HSE06 hybrid DFT run on tetragonal LiGaO2 [I-42d, No. 122] finished: volume = 10.8 Å³/atom; vs lab value: LiGaO2 (Pna21): volume 10.75 Å³/atom (diffraction)